DFT results

MoRu2Cu (space group I4/mmm) by optB86b-vdW => average volume per atom 13.7 Å³ per atom
PtS₂Cl₂ (space group C2/m, monoclinic), uniaxial strain ∥ [010]: +2.4% by r2SCAN+D3(BJ) => average volume per atom 20.9 Å³ per atom
Sc₃WZn₂ (space group P4/mmm, tetragonal) by optB88-vdW => density of electronic states g(E) within roughly 0.4 eV on either side of the Fermi level 1.118 states/eV per atom
thortveitite-type Y₂Si₂O₇ by PBEsol => Hill shear modulus 59.49 GPa, E_VRH 157.0 GPa, ω_max(Γ) of the simulation cell 1067 cm^-1, Hill-averaged Poisson ratio 0.319, longitudinal wave speed c_L in a polycrystal 7.457 km/s, transverse sound velocity v_t of the polycrystalline aggregate 3.842 km/s; vs expt.: shear modulus = 65 GPa, Young's modulus = 170 GPa, Poisson's ratio = 0.32
infinite-layer LaNiO₂, -2% equibiaxial strain in (100) by SevenNet-0 (machine-learned potential) => lowest q = 0 optical phonon frequency ν_opt (minus sign if imaginary) -113.5 cm^-1
CaS₂ (space group Immm, orthorhombic), same cell size and shape as BaS₂ by TASK => calculated direct gap E_g,dir 2.765 eV
ZrVAl₂ (space group I4/mmm, tetragonal) by PET-MAD-S 1.6 (machine-learned potential) => bulk elastic modulus 124 GPa
LaAuZnAl₂ (space group I-4m2, tetragonal) by r2SCAN => ρ_ab (phonon-limited, 300 K) 17.99 micro-ohm cm, ρ_ph(300 K) along c 15.63 micro-ohm cm, electron-phonon coupling constant λ 0.405, mean free path of electrons at 300 K 8.586 nm
Cu6Zn2N (space group P4/mmm) by SevenNet-0 (machine-learned potential) => average volume per atom 12.1 Å³ per atom
Cs₂CaI₄ (space group I4/mmm, tetragonal), -0.8% equibiaxial strain in (001) by r2SCAN => strain energy E_s 0.607 meV atom⁻¹, ⟨σ_∥⟩ (tension positive) -0.239 GPa
CuAg₃Si₂Se₆ (space group P1, triclinic), external pressure of 1.5 GPa by HSE06 => lowest q = 0 optical phonon frequency ν_opt (minus sign if imaginary) 27.52 cm^-1
Ti₂NbFe₂Pd (space group I4/mmm, tetragonal) by PBEsol => formation energy -0.38 eV/atom
MgSc₂N (space group R-3m, rhombohedral) by MACE-MPA-0 (machine-learned potential) => lowest q = 0 optical phonon frequency ν_opt (minus sign if imaginary) 106.4 cm^-1
CsRbLa₂O₄ (space group P-6m2, hexagonal) by HSE06+BSE => 589 nm refractive index with excitonic contributions included 2.055
MgTaAu₂ (space group I4/mmm, tetragonal), same cell size and shape as MgTaIr₂ by r2SCAN => ρ_ab (phonon-limited, 300 K) 20.77 micro-ohm cm, ρ_ph(300 K) along c 33.93 micro-ohm cm, electron-phonon coupling constant λ 0.570, mean free path of electrons at 300 K 4.950 nm
Al₂BP₂As (space group I-4m2, tetragonal) by LDA => calculated direct gap E_g,dir 0.766 eV